First-principles data

formula	space group	system	theory	result	measured
SrZn₂N₂	No. 164	-	r2SCAN	crystal density 6.10 g/cm³; energy relative to competing phases -28 meV atom⁻¹; cohesive energy 3.29 eV/atom	-
RbScHfO₄	No. 12	-	HSE06	formation energy per atom -3.21 eV/atom	-
cubic HfO₂	-	-	r2SCAN	crystal density 10.86 g/cm³; energy relative to competing phases 78 meV atom⁻¹; cohesive energy 7.77 eV/atom	density 10.3 g/cm³ (fluorite, high-temperature phase); HfO2 (monoclinic, P21/c): cohesive energy 7.6959 eV per atom (0 K)
V₂MoO₈	No. 1	-	r2SCAN+rVV10	magnetization M 0.00 μ_B/atom	-
Li₅GaSe₄	No. 121	-	HSEsol	calculated minimum direct band gap 3.14 eV; crystal density 3.53 g/cm³; energy relative to competing phases 86 meV atom⁻¹	Li5GaSe4 (monoclinic Li5GaS4-type, P21/m): band gap 3.2 eV (powder, diffuse reflectance spectroscopy)
Zr2Co3Si	R-3m	-	r2SCAN	atomic volume 13.6 Å³ per atom	-
B₃PO₃	No. 38	-	HSE06	calculated E_gap 2.63 eV	-
ZnSeO₃	No. 62	-	r2SCAN	magnetization M 0.00 μ_B/atom	-
KLi2TaS4	Ama2	-	r2SCAN+rVV10	crystal density 2.90 g/cm³; energy relative to competing phases 66 meV atom⁻¹; cohesive energy 4.46 eV/atom	-
Rb2Sn2S3	I213	-	r2SCAN+rVV10	shear modulus 2.6 GPa; Young's modulus (Y) 7.4 GPa	-
EuDyCuS₃	No. 62	-	r2SCAN	crystal density 6.19 g/cm³; energy relative to competing phases -16 meV atom⁻¹; D(EF) 0.12 per eV per atom	-
Co₂Al₃V₅O₂₀	No. 63	element: Li	r2SCANh	interstitial lithium storage capacity 34 mAh/g	-